Simulation summary

Compound & Symmetry & Case & Functional & Calculated bandgap energy [eV] & measured \\
\hline
Co3Fe & Pm-3m & - & LDA (VWN) & 0.00 & - \\
Sn$_{3}$SSe$_{5}$ & R3 & 2D slab, 2 monolayers & RPBE+D3 & 0.80 & bulk Sn3SSe5 (alloy, P-3m1): optical gap 1.41 eV (300 K, piezoreflectance) \\
Bi$_{2}$Sb$_{2}$Se$_{3}$Te$_{3}$ & Cm & 2D slab, 3 monolayers & HSE06@PBE & 0.58 & - \\
BiSbI$_{6}$ & P312 & - & HSE06@PBE & 2.50 & - \\
SrBaF$_{2}$Cl$_{2}$ & Imma & - & HSE06@PBE & 7.09 & - \\
Co$_{4}$ScLa$_{3}$Te$_{4}$ & P-43m & - & PBEsol & 0.41 & - \\
Al$_{2}$GaInAsSb$_{3}$ & Pm & - & PBEsol0 & 1.30 & - \\
ZnCdTe$_{2}$ & R3m & - & PBE+D3(BJ) & 0.84 & - \\
Sb2Te3 & Pnma & sheet, 1 layer & PBE0@PBE & 1.84 & bulk Sb2Te3 (tetradymite, R-3m): band gap 0.3 eV (298 K) \\
Au$_{2}$AgCuLi$_{4}$O$_{4}$ & Fmm2 & - & PBE & 1.31 & - \\
CdSe & Fm-3m & (001) surface, 17.0 Å film & PBEsol & 0.00 & bulk CdSe (phase not stated): band gap 1.74 eV (direct, approximate) \\
SnSb$_{2}$Te$_{4}$ & R-3m & 2D slab, 1 ML & rev-vdW-DF2 & 0.63 & - \\